Computed values

At the GGA-PBEsol level, an atomically thin sheet of Sn2TiZrS8 shows a lattice parameter along the a axis of 6.193 angstrom, a b-axis length of 7.231 angstrom, an average nearest-neighbour interatomic distance of 2.463 angstrom, a distance between the outermost atomic planes of 2.936 angstrom, a minimum first-shell distance around Ti of 2.372 angstrom and a longest Ti bond length in the first coordination shell of 2.550 angstrom.
At the PBE+D3(BJ) level, CsBr (Fm-3m) (using the CsCl cell parameters) shows a calculated bandgap of 4.71 eV. Measurements on unstrained CsBr (Pm-3m) find a band gap of 7.3 eV.
At the GGA-PBEsol level, Pb2HfSnO6 (I4mm) (on the lattice of Pb2TiSnO6) shows an average nearest-neighbour interatomic distance of 2.099 angstrom and an avg. NN distance at the Hf site (6 neighbors) of 2.026 angstrom.
According to r²SCAN, rock-salt SnSe has a bulk modulus B of 54 GPa. When SnSe (GeS-type orthorhombic (Phase I), Pnma) is measured, the bulk modulus is 39.8 GPa (powder, 300 K, EOS fit to synchrotron XRD P-V data).
At the GGA-PBEsol level, Sn3S2Se (P-3m1) (uniaxially strained by -0.5% along [11-20]) shows an E(ε) − E(0) of 0.126 meV atom⁻¹ and a uniaxial stress σ (positive in tension) of -0.305 GPa.
At the LDA level, α-GeSe (Pnma) shows an E_form of -0.23 eV atom⁻¹. In experiments on it, the formation enthalpy is -50.3 kJ/mol (298.15 K, fluorine combustion calorimetry).
At the HSE level, B2 CoSi shows a total magnetic moment per atom of 0.48 μ_B/atom.
According to r²SCAN, V3NbTa2N6 (P-6) (biaxial ε∥ = +3%, (0001) plane) has an out-of-plane strain ε⊥ for the (0001) orientation of -1.198 %.
At the GGA-PBE level, Co4YLaP4 (C2/m) (biaxial ε∥ = +2%, (001) plane) shows a near-Fermi-level density of states (DOS, window half-width ≈ 0.2 eV) of 0.471 states/eV per atom, a degree of spin polarisation around EF of 7.04 %, a maximum local spin moment of 0.777 Bohr magnetons, an E(ε) − E(0) of 9.085 meV atom⁻¹ and a mean in-plane stress σ∥ (positive = tensile) of 4.846 GPa.
According to PBE+D3, t-Se (biaxial ε∥ = -1.2%, (10-10) plane) has a cell volume per atom of 25.5 A^3/atom. Measurements on unstrained Se (P3121) find a volume of 26.10 Å³/atom (diffraction).
At the GFN1-xTB (tight binding) level, zinc-blende GaP shows a cell volume per atom of 22.5 A^3/atom. When it is measured, the volume is 20.24 Å³/atom (diffraction).
According to PBE+D3, CdZnMg2O4 (P-4m2) (uniaxially strained by -2% along [110]) (remark: doubtful) has a direction-averaged hole mass mh (harmonic mean) of 0.715 m_e.
At the optB88-vdW level, CaMg2SrH8 (P-3m1) (using the SrMg2FeH8 cell parameters) shows a calculated bandgap of 0.54 eV.
At the GGA-PBE level, Nd2CuO4 (I4/mmm) shows a near-Fermi-level density of states (DOS, window half-width ≈ 0.2 eV) of 1.574 states/eV per atom, a degree of spin polarisation around EF of 95.20 % and a maximum local spin moment of 2.853 Bohr magnetons. Measurements on Nd2CuO4 (I4/mmm) find an ordered moment of 1.3 μB (for Nd, roughly, at 0.4 K, by neutron scattering, on a single crystal).
According to LDA, SnHf2Ba3O9 (Cmmm) (pressure: 10 GPa) has an average electron effective mass of 0.66 m_e.
According to GGA-PBEsol, Au6Cs4S5 (P31m) (pressure: 0.5 GPa) has a direction-averaged hole mass mh (harmonic mean) of 2.503 m_e.